Simulation summary

Within r²SCAN, Pb₂ZnSnS₄ in No. 166 is found to have a computed smallest direct gap of 0.457 eV.

KInSe₂ in No. 166 was studied in r²SCAN, where its computed smallest direct gap equals 1.854 eV. Experiment gives KInSe2 (C2/c) a band gap of 2.71 eV (film, UV/visible spectroscopy).

Ti2SnS3Se3 in P3m1 (on the lattice of Hf2SnS3Se3) was studied in HSE12s, where its computed smallest direct gap equals 0.917 eV.

Within r²SCAN, KAuPSe3 in C2/m (+2.4% uniaxial strain along [100]) is found to have a computed smallest direct gap of 1.351 eV. Experimentally, unstrained KAuPSe3 (C2/m) has a band gap of 1.93 eV (powder, 295 K, diffuse reflectance absorption edge).

Within HSE06, HfSn₃S₇Se in No. 160 ((0001) plane strained biaxially by -0.8%) is found to have a computed smallest direct gap of 1.598 eV, a hole eff. mass (directional harmonic avg.) of 0.942 m_e, a strain energy of 1.080 meV atom⁻¹ and a mean biaxial stress (tension positive) of -0.821 GPa.

Zr₄N₂O₅ in No. 108 ((110) plane strained biaxially by +2%) was studied in HSE06, where its computed smallest direct gap equals 3.787 eV.

CuInSn₂O₆ in No. 146 (under uniaxial strain of -4.5% in the [0001] direction, other dimensions fixed) was studied in HSE06 (remark: doubtful), where its computed smallest direct gap equals 0.558 eV.

Within DD-r2SCANH, Fr₃KBr₄ in No. 65 (-1.5% [010] uniaxial strain) is found to have a computed smallest direct gap of 6.694 eV.